DFT (PBEsol) predicts that As2BGa [P-4m2, tetragonal] has a shear modulus (Hill average) of 67.26 GPa, a Young's modulus (Hill average) of 163.6 GPa, an elastic constant C11 of 192.3 GPa, an elastic constant C12 of 29.03 GPa and an elastic constant C13 of 60.95 GPa. DFT (PBEsol) gives SrSnTe2 [P4/mmm] a shear modulus (Hill average) of 21.04 GPa, a Young's modulus (Hill average) of 53.81 GPa, a highest zone-centre vibration of the computed cell of 150.1 cm⁻¹, a Poisson's ratio (Hill average) of 0.279, a longitudinal speed of sound in a polycrystal of 3.484 km/s and a transverse speed of sound in a polycrystal of 1.930 km/s. DFT-LDA gives NaCl-type SeSn a shear modulus (Hill average) of 32.19 GPa, a Young's modulus (Hill average) of 81.92 GPa, an elastic constant C11 of 156.4 GPa, an elastic constant C12 of 11.84 GPa, an elastic constant C44 of 17.42 GPa and a Poisson's ratio (Hill average) of 0.273. Experimentally, SeSn (Pnma) has a Poisson's ratio of 0.37 (ultrasonic pulse echo). Experimentally, SeSn (α, Pnma) has a shear modulus of 16 GPa and a Young's modulus of 39 GPa. PET-OMAD-S (machine-learned potential) gives Heusler AlCu2Ti (at 4 GPa) a shear modulus (Hill average) of 55.36 GPa, a Young's modulus (Hill average) of 147.8 GPa, an elastic constant C11 of 177.7 GPa, an elastic constant C12 of 135.5 GPa, an elastic constant C44 of 103.3 GPa and a Poisson's ratio (Hill average) of 0.335. DFT (PBEsol) gives Be4S3Te [P-43m, cubic] a shear modulus (Hill average) of 56.94 GPa, a Young's modulus (Hill average) of 139.2 GPa, a highest zone-centre vibration of the computed cell of 661.0 cm⁻¹, an energy of mixing from BeTe and BeS in the F-43m structure of 84.34 meV/atom, a Poisson's ratio (Hill average) of 0.223 and a longitudinal speed of sound in a polycrystal of 6.887 km/s. DFT (PBEsol) predicts that B4PSb3 [P-43m, cubic] has a shear modulus (Hill average) of 96.28 GPa, a Young's modulus (Hill average) of 227.3 GPa, a highest zone-centre vibration of the computed cell of 666.5 cm⁻¹, an energy of mixing from BP and BSb in the F-43m structure of 87.97 meV/atom, a Poisson's ratio (Hill average) of 0.180 and a Vickers hardness (empirical estimate) of 14.54 GPa. PET-OMAD-S (machine-learned potential) predicts that AlB2-type TiB2 [P6/mmm] has a shear modulus (Hill average) of 248.4 GPa, a Young's modulus (Hill average) of 555.1 GPa, an elastic constant C11 of 635.3 GPa, an elastic constant C12 of 61.72 GPa, an elastic constant C13 of 90.29 GPa and an elastic constant C33 of 443.8 GPa. As measured, it has a shear modulus of 237 GPa (ceramic), a Young's modulus of 570 GPa (ceramic, hot-pressed), a C11 of 690 GPa (single crystal), a C12 of 48 GPa (single crystal, dynamic resonance), a C13 of 99 GPa (hexagonal) and a C33 of 458.1 GPa (single crystal, 300 K). DFT (PBEsol) gives c-BP a shear modulus (Hill average) of 163.6 GPa, a Young's modulus (Hill average) of 371.1 GPa, an elastic constant C11 of 346.0 GPa, an elastic constant C12 of 80.73 GPa and an elastic constant C44 of 188.2 GPa. In experiments on BP (F-43m), the shear modulus is 157 GPa (polycrystal, derived from nanoindentation modulus and X-ray bulk modulus), the Young's modulus is 362 GPa (polycrystal, nanoindentation), the C11 is 315 GPa (293 K), the C12 is 100 GPa (zincblende, 298 K, Brillouin scattering) and the C44 is 160 GPa (zincblende, 298 K, Brillouin scattering). DFT (PBE) gives H2KRb [P4/mmm, tetragonal] a shear modulus (Hill average) of 9.39 GPa, a Young's modulus (Hill average) of 22.51 GPa, a highest zone-centre vibration of the computed cell of 621.2 cm⁻¹, an energy of mixing from KH and RbH in the Fm-3m structure of 8.493 meV/atom, a Poisson's ratio (Hill average) of 0.199 and a longitudinal speed of sound in a polycrystal of 3.481 km/s. PET-OMAD-S (machine-learned potential) predicts that D022 Al3Nb has a shear modulus (Hill average) of 85.36 GPa, a Young's modulus (Hill average) of 205.1 GPa, a highest zone-centre vibration of the computed cell of 378.1 cm⁻¹, a Poisson's ratio (Hill average) of 0.202, a longitudinal speed of sound in a polycrystal of 7.038 km/s and a transverse speed of sound in a polycrystal of 4.303 km/s. DFT (PBEsol) predicts that cristobalite-type BPO4 [I-4] has a shear modulus (Hill average) of 59.66 GPa, a Young's modulus (Hill average) of 132.5 GPa, an elastic constant C11 of 144.4 GPa, an elastic constant C12 of -37.96 GPa and an elastic constant C13 of 43.68 GPa. DFT (PBE) gives Br4Cs3K [Pm-3m, cubic] a shear modulus (Hill average) of 5.50 GPa, a Young's modulus (Hill average) of 14.15 GPa, a highest zone-centre vibration of the computed cell of 79.94 cm⁻¹, an energy of mixing from KBr and CsBr in the Fm-3m structure of 21.69 meV/atom, a Poisson's ratio (Hill average) of 0.285 and a longitudinal speed of sound in a polycrystal of 2.362 km/s. MACE-MPA-0 (machine-learned potential) gives Ru3Ta2Ti [P4/mmm, tetragonal] a shear modulus (Hill average) of 65.74 GPa, a Young's modulus (Hill average) of 179.4 GPa, an elastic constant C11 of 362.6 GPa, an elastic constant C12 of 162.4 GPa, an elastic constant C13 of 172.7 GPa and an elastic constant C33 of 265.6 GPa. PET-OMAD-S (machine-learned potential) gives CuAuSn [I4/mmm] a shear modulus (Hill average) of 29.95 GPa, a Young's modulus (Hill average) of 81.86 GPa, an elastic constant C11 of 132.3 GPa, an elastic constant C12 of 79.93 GPa, an elastic constant C13 of 85.27 GPa and an elastic constant C33 of 162.0 GPa. PET-OMAD-S (machine-learned potential) predicts that 2H delafossite AlCuO2 has a shear modulus (Hill average) of 76.60 GPa, a Young's modulus (Hill average) of 201.2 GPa, an elastic constant C11 of 293.5 GPa, an elastic constant C12 of 80.44 GPa, an elastic constant C13 of 93.28 GPa and an elastic constant C33 of 570.5 GPa. MACE-MPA-0 (machine-learned potential) gives AlCoNbRh [P4mm, tetragonal] a shear modulus (Hill average) of 86.23 GPa, a Young's modulus (Hill average) of 226.5 GPa, an elastic constant C11 of 306.9 GPa, an elastic constant C12 of 117.6 GPa, an elastic constant C13 of 164.1 GPa and an elastic constant C33 of 324.5 GPa. PET-OMAD-S (machine-learned potential) predicts that Na [C2/m] (remark: doubtful) has a shear modulus (Hill average) of 2.77 GPa, a Young's modulus (Hill average) of 7.46 GPa, an energy relative to the bcc structure of -1.35 meV/atom, a Poisson's ratio (Hill average) of 0.345, a longitudinal speed of sound in a polycrystal of 3.345 km/s and a transverse speed of sound in a polycrystal of 1.626 km/s. Measurements on Na (Im-3m) find a shear modulus of 2.53 GPa, a Poisson's ratio of 0.34, a longitudinal speed of sound of 3310 m/s (293 K) and a transverse speed of sound of 1.7 km/s (293 K). Measurements on Na (bcc, Im-3m) find a Young's modulus of 6.8 GPa (298 K). DFT (PBEsol) gives HgSeTe2Zn2 [I-4m2, tetragonal] a shear modulus (Hill average) of 20.59 GPa, a Young's modulus (Hill average) of 54.46 GPa, an elastic constant C11 of 83.95 GPa, an elastic constant C12 of 27.22 GPa and an elastic constant C13 of 42.65 GPa. DFT-LDA predicts that rock-salt BaO [Fm-3m, cubic] (at 3 GPa) has a shear modulus (Hill average) of 42.58 GPa, a Young's modulus (Hill average) of 111.9 GPa, an elastic constant C11 of 184.4 GPa, an elastic constant C12 of 57.76 GPa and an elastic constant C44 of 32.48 GPa. Measurements on BaO (Fm-3m) at ambient pressure find a C11 of 125.7 GPa (single crystal, 293 K, ultrasonic), a C12 of 50 GPa (experimental value quoted from Madelung's handbook) and a C44 of 34 GPa (single crystal, single-crystal ultrasonics). Measurements on BaO (rock salt, Fm-3m) at ambient pressure find a shear modulus of 35.37 GPa (298 K, adiabatic, Hill average of single-crystal constants, ultrasonic pulse). DFT (PBEsol) predicts that Cs2PdC2 [P-3m1] has a shear modulus (Hill average) of 13.14 GPa, a Young's modulus (Hill average) of 34.79 GPa, an elastic constant C11 of 33.66 GPa, an elastic constant C12 of 18.11 GPa, an elastic constant C13 of 10.03 GPa and an elastic constant C33 of 226.7 GPa. PET-OMAD-S (machine-learned potential) predicts that B3GaP4 [P-43m, cubic] has a shear modulus (Hill average) of 95.30 GPa, a Young's modulus (Hill average) of 231.7 GPa, a highest zone-centre vibration of the computed cell of 700.6 cm⁻¹, an energy of mixing from BP and GaP in the F-43m structure of 196.9 meV/atom, a Poisson's ratio (Hill average) of 0.216 and a Vickers hardness (empirical estimate) of 14.39 GPa. PET-OMAD-S (machine-learned potential) gives HgS2Zn [R3m, rhombohedral] a shear modulus (Hill average) of 22.60 GPa, a Young's modulus (Hill average) of 60.79 GPa, an elastic constant C11 of 95.82 GPa, an elastic constant C12 of 46.27 GPa, an elastic constant C13 of 46.66 GPa and an elastic constant C33 of 120.7 GPa. DFT-LDA gives AlGaIn2Sb4 [P-42m, tetragonal] a shear modulus (Hill average) of 26.42 GPa, a Young's modulus (Hill average) of 67.67 GPa, an elastic constant C11 of 76.03 GPa, an elastic constant C12 of 39.30 GPa and an elastic constant C13 of 39.23 GPa. PET-OMAD-S (machine-learned potential) gives CaGa [Cmcm] a shear modulus (Hill average) of 25.28 GPa, a Young's modulus (Hill average) of 61.67 GPa, a Poisson's ratio (Hill average) of 0.220, a longitudinal speed of sound in a polycrystal of 4.394 km/s, a transverse speed of sound in a polycrystal of 2.634 km/s and an elastic Debye temperature of 296.6 K.